DFT results

Compound	Space group	Case	Functional	Remark	Result	observed
RbInZr2O6	I-42m	-	HSE06@PBE	-	calculated Eg^dir 3.129 eV	-
HSnPO3	-	2D form, uniaxial strain εyy = +2.25%, y in-plane and ⊥ shortest lattice vector	PBEsol	doubtful	electron effective mass 2.34 m_e	-
Ru2Cu3	R-3m, rhombohedral	-0.5% (0001) biaxial strain	CHGNet 0.3.0 (machine-learned potential)	-	strain-induced change in total energy 0.465 meV per atom; mean in-plane normal stress in the tension-positive convention -1.152 GPa	-
Hg3S2Te	P3m1, trigonal	-	PET-OMAD-S (machine-learned potential)	-	modulus of rigidity (Hill average) 11.97 GPa; Young's modulus (Voigt–Reuss–Hill average) 33.22 GPa; c11 69.50 GPa; c12 39.76 GPa; c13 35.48 GPa; c33 85.31 GPa	-
WMoO6	Cmcm	Cmcm order with 100% unlike pairs	PBE	-	average volume per atom 14.5 Å³ per atom	-
diopside (CaMgSi2O6)	-	-2% (001) biaxial strain	MACE-MPA-0+D3(BJ) (machine-learned potential)	-	average volume per atom 10.8 Å³ per atom	unstrained CaMgSi2O6 (C2/c): volume = 10.96 Å³/atom (297 K, diffraction)
CsNa7Co2O6	C2/m, monoclinic	-	r2SCAN	-	magnetic moment per atom 0.00 Bohr magnetons per atom	-
MoFeB2	I41md, tetragonal	-	SevenNet-0 (machine-learned potential)	-	average volume per atom 9.4 Å³ per atom	-
ZrN	P63/mmc, hexagonal	+1% strain along [0001], no Poisson relaxation	PBEsol	without LO-TO splitting	highest Γ-point phonon frequency 446 cm⁻¹	-
Pb2BiAsO6	P4/mmm, tetragonal	-	MACE-MPA-0 (machine-learned potential)	-	average volume per atom 15.1 Å³ per atom	-
MgSiN2	R3m, rhombohedral	-1.5% (0001) biaxial strain	PBE	-	a-axis lattice constant 3.052 angstrom; cell length c 16.06 angstrom; crystallographic density Dx 3.092 g/cm3; mean NN distance 1.783 angstrom; min. Si–1NN distance 1.641 angstrom; distance from Si to its farthest first-shell neighbor 1.641 angstrom	unstrained MgSiN2 (Pna21): density = 3140 kg/m³ (ceramic, 300 K)
AlB2P3	P3m1, trigonal	-	PBE+D3(BJ)	-	ΔEf 0.09 eV/atom	-
Fe8Co5Pd3	Cmm2, orthorhombic	+3% (001) biaxial strain	PBE	doubtful	strain-induced change in total energy 17.21 meV per atom	-
TaSiGe2	P-4m2, tetragonal	-	r2SCAN	-	ΔEf 0.63 eV/atom	-
Sr2ZrSnO6	Fm-3m, cubic	-	MACE-MPA-0 (machine-learned potential)	-	average volume per atom 14.3 Å³ per atom	-
Sr10As5ClBr4	R-3m, rhombohedral	-	PBE	-	ΔEf -1.67 eV/atom	-
SnGe	R-3m, rhombohedral	+2% (0001) biaxial strain	revTPSS	-	average volume per atom 30.0 Å³ per atom	-
Sb2S3	-	2D form	WC	without LO-TO splitting	highest Γ-point phonon frequency 288 cm⁻¹	-
SnTe	Cmcm	-1.5% uniaxial strain along [100], other dimensions held	LDA	doubtful	average DOS within approximately ±0.2 eV of the Fermi level 0.047 states/eV per atom	-
Al2AsSb	P3m1, trigonal	+1% [1-100] uniaxial strain	LDA	-	a-axis lattice constant 4.178 angstrom; cell length c 13.67 angstrom; crystallographic density Dx 4.055 g/cm3; mean NN distance 2.518 angstrom; min. As–1NN distance 2.458 angstrom; distance from As to its farthest first-shell neighbor 2.523 angstrom	-
LaTiAl2O6	I-42m, tetragonal	-	LDA	-	maximum local spin moment 1.021 μB	-
CdSnO2	P4/nmm	on the lattice of ZnSnO2	HSE06	-	calculated Eg^dir 1.148 eV	-
SnC7	Cm, monoclinic	-	PBE	doubtful: it includes the strain energy of another functional's geometry	ΔEf 0.66 eV/atom	-
TiZrNTe2	-	2D form, -0.75% in-plane biaxial strain	PBEsol	doubtful	work function 4.37 eV	-
PdNiGe2	Pmn21	+4.5% uniaxial strain along [001]	MACE-MPA-0 (machine-learned potential)	-	average volume per atom 15.3 Å³ per atom	-
Ag	Fm-3m	-	PBEsol	-	bulk modulus B 119 GPa	bulk modulus = 100.7 GPa (300 K)
IrCS4	P21/c, monoclinic	-0.75% [100] uniaxial strain	PBEsol	-	average DOS within approximately ±0.4 eV of the Fermi level 0.135 states/eV per atom; strain-induced change in total energy 0.466 meV per atom; applied uniaxial stress (σ > 0 for tension) -0.996 GPa	-
CoNiGeSi	Pmmm	at 12 GPa	MACE-MPA-0 (machine-learned potential)	-	average volume per atom 11.0 Å³ per atom	-
Ba2Hf2N3Cl3	P-4m2, tetragonal	-	LAK	-	orientationally averaged effective hole mass (harmonic average) 0.631 m_e	-
BAlN2	P-6m2, hexagonal	-	PBE	-	calculated energy gap 2.72 eV	-
ZnSnCTe	I212121, orthorhombic	-1% (001) biaxial strain	PET-OMat-S (machine-learned potential)	-	strain-induced change in total energy 1.668 meV per atom; mean in-plane normal stress in the tension-positive convention -1.205 GPa	-
Mg3Hg3Zn2Se8	Cmm2, orthorhombic	-	HSE06	-	calculated energy gap 1.58 eV	-